First-principles data

We ran r2SCAN meta-GGA on intermetallic TaRu3 [Pm-3m, no. 221] and found that its cell parameter a is 3.872 Å, its crystallographic density Dx is 13.85 g cm⁻³, its average nearest-neighbour interatomic distance is 2.738 Å and its average distance d_avg from Ru to the 12 nearest atoms is 2.738 Å.

When Ba3B2Ti3O12 [P-62m, no. 189] (+0.8% biaxial strain in the (0001) plane) is calculated with r2SCAN meta-GGA, the cell parameter a is 8.870 Å, the length of lattice vector c is 3.790 Å, the crystallographic density Dx is 4.946 g cm⁻³, the average nearest-neighbour interatomic distance is 1.812 Å, the shortest center-to-vertex distance in the Ba coordination polyhedron is 2.732 Å and the maximum first-shell Ba–neighbour separation r_max is 3.293 Å. Measurements on unstrained Ba3B2Ti3O12 (P-62m) find a = 8.738, c = 3.942 Å (diffraction).

When ordered Hg0.75Zn0.25Se [R3m, no. 160] is calculated with r2SCAN meta-GGA, the cell parameter a is 4.270 Å, the length of lattice vector c is 42.21 Å, the crystallographic density Dx is 7.349 g cm⁻³ and the average nearest-neighbour interatomic distance is 2.588 Å.

We ran r2SCAN meta-GGA on V5Si (vanadium silicide) [Cmmm, no. 65] and found that its cell parameter a is 4.074 Å, its lattice parameter b is 12.28 Å, its length of lattice vector c is 3.122 Å, its crystallographic density Dx is 6.013 g cm⁻³ and its average nearest-neighbour interatomic distance is 2.536 Å.

When SnGe9 [R3m] is calculated with r2SCAN meta-GGA, the cell parameter a is 4.081 Å, the length of lattice vector c is 50.02 Å, the crystallographic density Dx is 5.334 g cm⁻³ and the average nearest-neighbour interatomic distance is 2.472 Å.

When AlBr2I [P-1, no. 2] (at 2 GPa) is calculated with r²SCAN+D3(BJ), the cell parameter a is 6.568 Å, the lattice parameter b is 7.289 Å, the length of lattice vector c is 6.889 Å, the crystallographic density Dx is 4.192 g cm⁻³, the average nearest-neighbour interatomic distance is 2.332 Å and the shortest center-to-vertex distance in the I coordination polyhedron is 2.464 Å.

When chalcopyrite CuAlS2 is calculated with HSE06 hybrid DFT, the cell parameter a is 5.341 Å, the length of lattice vector c is 10.48 Å, the crystallographic density Dx is 3.437 g cm⁻³, the average nearest-neighbour interatomic distance is 2.280 Å and the average distance d_avg from Cu to the 4 nearest atoms is 2.335 Å. When it is measured, a = 5.31, c = 10.42 Å (chalcopyrite) and the density is 3.47 g/cm³ (chalcopyrite).

When Mn6N (manganese nitride) [P-31m, no. 162] (+1.6% biaxial strain in the (0001) plane) is calculated with r2SCAN meta-GGA, the cell parameter a is 4.487 Å, the length of lattice vector c is 4.007 Å, the crystallographic density Dx is 8.168 g cm⁻³, the average nearest-neighbour interatomic distance is 1.866 Å, the shortest center-to-vertex distance in the N coordination polyhedron is 1.866 Å and the maximum first-shell N–neighbour separation r_max is 1.866 Å.

When InGa3Te3Se [P3m1] (-0.75% biaxial strain in the (0001) plane) is calculated with r²SCAN+D3(BJ), the cell parameter a is 4.028 Å, the length of lattice vector c is 17.05 Å, the crystallographic density Dx is 5.446 g cm⁻³, the average nearest-neighbour interatomic distance is 2.583 Å, the shortest center-to-vertex distance in the Se coordination polyhedron is 2.645 Å and the maximum first-shell Se–neighbour separation r_max is 2.645 Å.

We ran r2SCAN meta-GGA on zircon (ZrSiO4) and found that its cell parameter a is 6.624 Å, its length of lattice vector c is 5.989 Å, its crystallographic density Dx is 4.634 g cm⁻³, its average nearest-neighbour interatomic distance is 1.709 Å, its shortest center-to-vertex distance in the O coordination polyhedron is 1.624 Å and its maximum first-shell O–neighbour separation r_max is 1.624 Å. As measured, ZrSiO4 (I41/amd) has a = 6.604, c = 5.979 Å (zircon, powder, synthetic, undoped, X-ray diffraction) and a density of 4.56 g/cm³ (tetragonal, 293 K).

When antiperovskite Ca3SnO [Pm-3m] is calculated with HSE06 hybrid DFT, the cell parameter a is 4.828 Å, the crystallographic density Dx is 3.763 g cm⁻³, the average nearest-neighbour interatomic distance is 2.614 Å, the shortest center-to-vertex distance in the Sn coordination polyhedron is 3.414 Å and the maximum first-shell Sn–neighbour separation r_max is 3.414 Å. In experiments on Ca3SnO (Pm-3m), a = 4.827 Å (single crystal, 295 K, single-crystal X-ray diffraction).

When CuAu-ordered In0.5Ga0.5Sb is calculated with r2SCAN meta-GGA, the cell parameter a is 4.478 Å, the length of lattice vector c is 6.375 Å, the crystallographic density Dx is 5.559 g cm⁻³ and the average nearest-neighbour interatomic distance is 2.718 Å.

When intermetallic La2PtAl3 [R-3m, no. 166] is calculated with r2SCAN meta-GGA, the cell parameter a is 5.673 Å, the length of lattice vector c is 13.67 Å, the crystallographic density Dx is 7.244 g cm⁻³ and the average nearest-neighbour interatomic distance is 2.967 Å.

When NaSbF6 [R-3, no. 148] is calculated with r2SCAN meta-GGA (remark: doubtful), the cell parameter a is 5.216 Å and the length of lattice vector c is 14.83 Å.

When Mg2ZnC3N6 [C2/m] is calculated with r2SCAN meta-GGA, the cell parameter a is 5.635 Å, the lattice parameter b is 9.759 Å, the length of lattice vector c is 5.058 Å, the crystallographic density Dx is 3.008 g cm⁻³, the average nearest-neighbour interatomic distance is 1.465 Å and the conventional unit-cell parameter β is 111.7 deg.

We ran r2SCAN meta-GGA on ordered Zr0.5Ti0.5GeSi [C2, no. 5] and found that its cell parameter a is 5.059 Å, its lattice parameter b is 8.658 Å, its length of lattice vector c is 5.103 Å, its crystallographic density Dx is 5.822 g cm⁻³, its average nearest-neighbour interatomic distance is 2.638 Å and its conventional unit-cell parameter β is 119.7 deg.

We ran r²SCAN+rVV10 on hexagonal MoTe2 (-0.5% uniaxial strain along [11-20]) and found that its cell parameter a is 3.545 Å, its length of lattice vector c is 14.22 Å, its crystallographic density Dx is 7.559 g cm⁻³, its average nearest-neighbour interatomic distance is 2.721 Å, its shortest center-to-vertex distance in the Mo coordination polyhedron is 2.721 Å and its maximum first-shell Mo–neighbour separation r_max is 2.725 Å. Experiment gives unstrained MoTe2 (hexagonal, P63/mmc) a density of 7.7 g/cm³ (298 K). Experiment gives unstrained MoTe2 (P63/mmc) a = 3.518, c = 13.974 Å (diffraction).

We ran r2SCAN meta-GGA on ordered InP0.75Sb0.25 [P-43m, no. 215] and found that its cell parameter a is 6.068 Å, its crystallographic density Dx is 5.009 g cm⁻³ and its average nearest-neighbour interatomic distance is 2.609 Å.

We ran r2SCAN meta-GGA on PtPdSi (platinum palladium silicide) [P4/nmm, no. 129] and found that its cell parameter a is 3.742 Å, its length of lattice vector c is 6.235 Å, its crystallographic density Dx is 12.54 g cm⁻³, its average nearest-neighbour interatomic distance is 2.351 Å and its average distance d_avg from Pd to the 12 nearest atoms is 2.701 Å.

We ran r2SCAN meta-GGA on intermetallic VCr3 [Fm-3m, no. 225] and found that its cell parameter a is 5.711 Å, its crystallographic density Dx is 7.380 g cm⁻³ and its average nearest-neighbour interatomic distance is 2.473 Å.

We ran r2SCAN meta-GGA on AlB4N5 [Imm2, no. 44] (at 6 GPa) and found that its cell parameter a is 2.641 Å, its lattice parameter b is 13.33 Å, its length of lattice vector c is 3.748 Å, its crystallographic density Dx is 3.530 g cm⁻³, its average nearest-neighbour interatomic distance is 1.584 Å and its shortest center-to-vertex distance in the Al coordination polyhedron is 1.775 Å.

When CsAcSe2 (cesium actinium selenide) [P6_3/mmc, no. 194] (-0.8% biaxial strain in the (11-20) plane) is calculated with r2SCAN meta-GGA, the cell parameter a is 4.600 Å, the length of lattice vector c is 16.71 Å, the crystallographic density Dx is 5.579 g cm⁻³, the average nearest-neighbour interatomic distance is 3.264 Å, the shortest center-to-vertex distance in the Cs coordination polyhedron is 3.664 Å and the maximum first-shell Cs–neighbour separation r_max is 3.671 Å.

We ran r2SCAN meta-GGA on InBiTe2 (indium bismuth telluride) [R3m, no. 160] and found that its cell parameter a is 4.459 Å, its length of lattice vector c is 24.78 Å, its crystallographic density Dx is 6.760 g cm⁻³ and its average nearest-neighbour interatomic distance is 3.163 Å.

We ran r2SCAN meta-GGA on HfNb3V2N6 (hafnium niobium vanadium nitride) [P3m1, no. 156] and found that its cell parameter a is 2.936 Å, its length of lattice vector c is 16.28 Å, its crystallographic density Dx is 8.790 g cm⁻³ and its average nearest-neighbour interatomic distance is 2.150 Å.